formula	space group	system	observed	functional	remark	result
C12H36Br2P4Tc	I-42m, tetragonal	at 1 GPa	-	r²SCAN+rVV10	-	magnetization M 0.02 μ_B/atom
TlI-type tin monosulfide	-	+1% biaxial strain in the (010) plane	unstrained SnS (orthorhombic, Pnma): density = 5.22 g/cm³ (298 K)	DFT-r2SCAN	-	a-axis length 4.127 Å; lattice constant b 11.75 Å; c-axis lattice parameter 4.130 Å; crystal density 5.000 g/cm3; mean NN distance 2.563 Å; shortest Sn–neighbor distance in the first coordination shell 2.563 Å
Mo2Co	I4/mcm, tetragonal	-2.25% uniaxial strain along [110]	-	optB86b-vdW	-	N(E) within ~0.2 eV of E_F 1.120 states/eV per atom
Al4AsSb3	I-42m, tetragonal	-	-	DFT-PBEsol	-	bulk modulus 58 GPa
FePd3B4	Pmm2, orthorhombic	spins parallel	-	r²SCAN+SOC	-	largest atomic spin magnetic moment 1.945 μB; largest single-atom μ_orb (magnitude) 0.015 μB
Ba5Bi2OSe	P4/mmm	-	-	DFT-PBEsol	-	cell volume per atom 36.6 A^3/atom
Cu2CdGeTe4	P1	-	-	MACE-MPA-0 (machine-learned potential)	-	bulk modulus 38 GPa
Ba2FeF6	I4/mmm, tetragonal	-	ordered moment = 3.46 μB (for Fe, 4.2 K)	TASK	-	largest atomic spin magnetic moment 3.749 μB
Mo3Al4	I4/mmm, tetragonal	on the lattice of Cr3Al4	-	DFT-PBEsol	-	N(E) within ~0.2 eV of E_F 0.637 states/eV per atom
CrSn2	P6222, hexagonal	-0.75% biaxial strain in the (0001) plane	-	v2-sregTM	-	calculated band gap E_g 0.00 eV
LaNi2Si2N	P4/mmm, tetragonal	-	-	DFT-PBEsol	-	crystal density 6.558 g/cm3; mean NN distance 2.227 Å; a-axis length 4.045 Å; c-axis lattice parameter 5.051 Å; ⟨d⟩ from the Ni site to its 2 NNs 2.023 Å
3R-tantalum diselenide	-	at 2 GPa	TaSe2 (R3m) at ambient pressure: band gap = 0 eV (a metal, no gap)	HSE06+D3(BJ)	-	calculated band gap E_g 0.00 eV
Mg2Hg2Se3S	Pm, monoclinic	-	-	DFT-r2SCAN	-	ΔE_f -0.85 eV atom⁻¹
Ru3Ir	P3m1, trigonal	-3.6% biaxial strain in the (0001) plane	-	DFT-r2SCAN	-	N(E) within ~0.4 eV of E_F 0.799 states/eV per atom; total energy per atom referenced to zero strain 94.20 meV/atom; mean in-plane stress (negative in compression) -33.08 GPa
CsCl-type cobalt monosilicide	-	-0.8% uniaxial strain along [001]	-	GW (G0W0@PBEsol)	-	calculated band gap E_g 0.00 eV
VPt4Si5	P3m1, trigonal	+1.6% biaxial strain in the (0001) plane	-	r²SCAN+SOC	-	N(E) within ~0.2 eV of E_F 0.338 states/eV per atom; total energy per atom referenced to zero strain 7.927 meV/atom; mean in-plane stress (negative in compression) 4.907 GPa
KCN (potassium cyanide)	R3m, rhombohedral	at 20 GPa	-	DFT (LDA)	-	CBM effective mass 0.59 m0
NbWCo10	P312, trigonal	at 3 GPa	-	DFT-PBEsol	-	N(E) within ~0.4 eV of E_F 1.349 states/eV per atom; near-E_F spin polarization -24.79 %; largest atomic spin magnetic moment 1.015 μB
Y2InGa2N5	I4mm	-	-	MACE-MPA-0 (machine-learned potential)	-	cell volume per atom 12.9 A^3/atom
Nb8Si	I4/mmm, tetragonal	-	-	DFT-r2SCAN	-	crystal density 8.137 g/cm3; mean NN distance 2.781 Å; a-axis length 9.619 Å; c-axis lattice parameter 3.402 Å; ⟨d⟩ from the Nb site to its 12 NNs 2.968 Å
ZnGeP2 (zinc germanium phosphide)	Fdd2, orthorhombic	-	ZnGeP2 (I-42d): volume = 20.05 Å³/atom (diffraction)	DFT-HSE06	-	cell volume per atom 20.1 A^3/atom
Nb2Al	I4/mmm, tetragonal	-	-	PET-OMat-S (machine-learned potential)	-	Hill-averaged shear modulus G_H 59.95 GPa; E_VRH 158.4 GPa; elastic stiffness c11 209.9 GPa; elastic stiffness c12 149.9 GPa; elastic stiffness c13 98.53 GPa; elastic stiffness c33 220.3 GPa
W3BC3	Imm2, orthorhombic	on the lattice of V3BC3	-	DFT-r2SCAN	-	mean NN distance 1.861 Å; average first-shell bond length around the W site 2.344 Å
MoSe2 (molybdenum diselenide)	P21/m, monoclinic	-	-	OFR2	doubtful: the average over energy may be far from the value at the Fermi level itself, and can even change the other way	N(E) within ~0.2 eV of E_F 0.210 states/eV per atom
C8H8BrNO2	P21, monoclinic	+4.5% shear strain between [100] and [010]	-	DFT-r2SCAN	-	calculated band gap E_g 2.61 eV
La2FeAlO6	C2/m, monoclinic	-	-	optB88-vdW	doubtful: it includes the strain energy of another functional's geometry	ΔE_f -3.29 eV atom⁻¹
Fe3Ni2	P4/mmm, tetragonal	+1.6% uniaxial strain along [100]	-	EAM (force field)	-	total energy per atom referenced to zero strain 0.955 meV/atom; stress along the uniaxial loading direction (positive for tension) 1.745 GPa
Sc4P2SbAsO16	Immm, orthorhombic	+2.4% uniaxial strain along [010], other dimensions held	-	DFT-PBEsol	-	absorption edge at α = 10 μm⁻¹ 4.425 eV; power reflection coefficient at 589 nm 15.41 %; n(589 nm) 2.289; optical extinction coefficient at a wavelength of 589 nm 0.081; n(193 nm) 2.293; optical extinction coefficient at a wavelength of 193 nm 0.896
Sc3In2N5	Immm	+3% biaxial strain in the (100) plane	-	DFT-r2SCAN	-	a-axis length 3.187 Å; lattice constant b 4.718 Å; c-axis lattice parameter 16.56 Å; crystal density 5.795 g/cm3; mean NN distance 2.276 Å; shortest Sc–neighbor distance in the first coordination shell 2.231 Å
Hf2TiS4Se2	Cm, monoclinic	-	-	r²SCAN+D3(BJ)	-	calculated band gap E_g 0.49 eV
BeMnO2	I-42d, tetragonal	-	-	DFT-PBEsol	not the ground state	CBM effective mass 0.35 m0
NiAuAgIn	F-43m, cubic	-	-	DFT-r2SCAN	-	cell volume per atom 16.4 A^3/atom